HSE06@PBE gives trigonal Ga₄Te₂SeS in P3m1, trigonal a computed band gap of 0.87 eV.

PW91 gives tetragonal SnWO₅ (tin tungsten oxide) in I4mm, tetragonal a formation energy of -1.70 eV/atom.

DFT (PBE) predicts that hexagonal ZnSiN₂ in P-6m2, hexagonal has an elastic constant C44 of 110.5 GPa.

DFT-LDA predicts that tetragonal Pb₃ZnSnS₅ (lead zinc tin sulfide) in I4mm, tetragonal has a volume of 23.0 Å³/atom.

DFT (PBE) predicts that monoclinic Ti₇IrSi₈ (titanium iridium silicide) in Pm, monoclinic (+0.5% biaxial strain in the (001) plane) has a computed band gap of 0.00 eV.

DFT (PBE) gives alpha-PbO in P4/nmm a computed band gap of 1.25 eV. In experiments on it, the band gap is 1.9 eV (tetragonal, indirect).

DFT-LDA predicts that tetragonal Rb₂BrI in P4/mmm, tetragonal (on the lattice of Cs2BrI) has a shear modulus (Hill average) of 7.71 GPa, a Young's modulus (Hill average) of 19.64 GPa, an elastic constant C11 of 34.09 GPa, an elastic constant C12 of 4.56 GPa and an elastic constant C13 of 4.86 GPa.

DFT (PBEsol) predicts that orthorhombic InAuAl₂P₄ (indium gold aluminum phosphide) in Pmm2, orthorhombic has a lowest optical phonon at the zone centre (negative if imaginary) of 52.82 cm⁻¹.

DFT-LDA predicts that rock-salt SnSe in Fm-3m (-1.5% uniaxial strain along [001]) (remark: without LO-TO splitting) has a highest zone-center phonon of 74 cm-1.

DFT (PBEsol) predicts that monoclinic Mg₂CdZnO₄ (magnesium cadmium zinc oxide) in Pm, monoclinic (+0.8% biaxial strain in the (001) plane) (remark: doubtful) has a mean electronic relative permittivity of 4.199 and a long-wavelength refractive index (mean over directions) of 2.049.

DFT (PBEsol) predicts that orthorhombic TiVO₄ (titanium vanadium oxide) in Cmmm, orthorhombic (-2% uniaxial strain along [001]) has a magnetic moment of 0.17 μB/atom.

DFT-LDA predicts that LaYTe6 in Amm2 (+1% biaxial strain in the (001) plane) has an energy relative to the unstrained cell of 3.025 meV/atom and a mean in-plane stress, positive in tension of 1.463 GPa.

MS2 gives YAlGe in I41md (remark: doubtful) a density of states within about 0.2 eV of the Fermi level of 0.119 states/eV per atom.

r²SCAN+rVV10 gives trigonal W₂MoReSe₈ (tungsten molybdenum rhenium selenide) in P3m1, trigonal (at 8 GPa) a density of states within about 0.4 eV of the Fermi level of 0.209 states/eV per atom, a spin polarisation near the Fermi level of 24.21 % and a largest spin moment on one atom of 0.473 μB.

DFT-LDA predicts that ilmenite-type MnGeO3 in R-3 (-1.2% uniaxial strain along [0001]) has a magnetic moment of 0.00 μB/atom.

SevenNet-l3i5 (machine-learned potential) predicts that orthorhombic CuGaO₂ (copper gallium oxide) in Cmmm, orthorhombic has a formation energy of -1.13 eV/atom.

DFT-LDA predicts that hexagonal intermetallic TiAl in P-6m2, hexagonal (+1% biaxial strain in the (0001) plane) has a density of states within about 0.2 eV of the Fermi level of 1.258 states/eV per atom, a mean Fermi velocity of 2.943 10⁵ m/s, an energy relative to the unstrained cell of 2.476 meV/atom and a mean in-plane stress, positive in tension of 1.992 GPa.

DFT (PBE) predicts that hexagonal La₂PtCdGe₂ (lanthanum platinum cadmium germanide) in P-6m2, hexagonal (remark: doubtful) has a density of states within about 0.2 eV of the Fermi level of 0.426 states/eV per atom.

GFN1-xTB (tight binding) gives monoclinic Mo₃NbS₇Se in Pm, monoclinic (+3% biaxial strain in the (001) plane) (remark: doubtful: it relaxed to a cell whose proportions differ from the given one's by over 8%) a volume of 18.4 Å³/atom.

SevenNet-0+D3(BJ) (machine-learned potential) predicts that LaAlO3 in P3m1 has a volume of 12.9 Å³/atom. Measurements on LaAlO3 (Pm-3m) find a volume of 11.11 Å³/atom (diffraction).

PET-OMAD-S (machine-learned potential) predicts that TiO₂(B) (+1% uniaxial strain along [010]) has a volume of 11.8 Å³/atom. When unstrained TiO2 (P42/mnm) is measured, the volume is 10.41 Å³/atom (diffraction).

r²SCAN+D3(BJ) predicts that AgLaF4 in P-6m2 has a computed band gap of 3.14 eV.

rigid-ion Morse (force field) gives tetragonal MgCo₄O₅ (magnesium cobalt oxide) in I-4, tetragonal an elastic constant C44 of 60.83 GPa.

WC gives hexagonal Ta₂NbP₃ (tantalum niobium phosphide) in P-6, hexagonal a density of states within about 0.2 eV of the Fermi level of 0.401 states/eV per atom.

DFT-LDA predicts that monoclinic Mo₄Se₅S₃ in Cm, monoclinic (+1% uniaxial strain along [010]) has a computed band gap of 0.79 eV.

MACE-MPA-0+D3(BJ) (machine-learned potential) predicts that orthorhombic HfGe₂SiO₈ in Cmmm, orthorhombic has a lowest optical phonon at the zone centre (negative if imaginary) of 98.42 cm⁻¹.

DFT (PBE) predicts that orthorhombic intermetallic TaW₂ in Fmmm, orthorhombic has a longest distance from Ta to its first shell of neighbours of 2.811 Å.

DFT (PBE) predicts that rhombohedral intermetallic RuCoNi₂Al₄ in R-3m, rhombohedral (-1.6% biaxial strain in the (0001) plane) has a lattice constant a of 4.055 Å, a lattice constant c of 20.45 Å, a density of 6.592 g/cm³, a mean distance to the nearest neighbour of 2.481 Å, a shortest distance from Ru to its first shell of neighbours of 2.512 Å and a longest distance from Ru to its first shell of neighbours of 2.593 Å.

r²SCAN+rVV10 gives orthorhombic Co₅Pd₃Pb₂Ge₂ (cobalt palladium lead germanide) in Pmm2, orthorhombic (at 4.5 GPa) a magnetic moment of 0.55 μB/atom.

DFT-LDA predicts that trigonal intermetallic CaMg₂Bi₂ in P-3m1, trigonal has a volume of 28.5 Å³/atom. Experimentally, it has a volume of 29.76 Å³/atom (diffraction).

PET-OMAD-S (machine-learned potential) predicts that trigonal SnMg₃Si₂N₆ in P31m, trigonal (+2% biaxial strain in the (11-20) plane) has a volume of 12.1 Å³/atom.

PET-MAD-S 1.6 (machine-learned potential) predicts that rhombohedral SiC in R-3m, rhombohedral has a bulk modulus of 189 GPa. As measured, SiC (phase not stated) has a bulk modulus of 213 GPa (ceramic).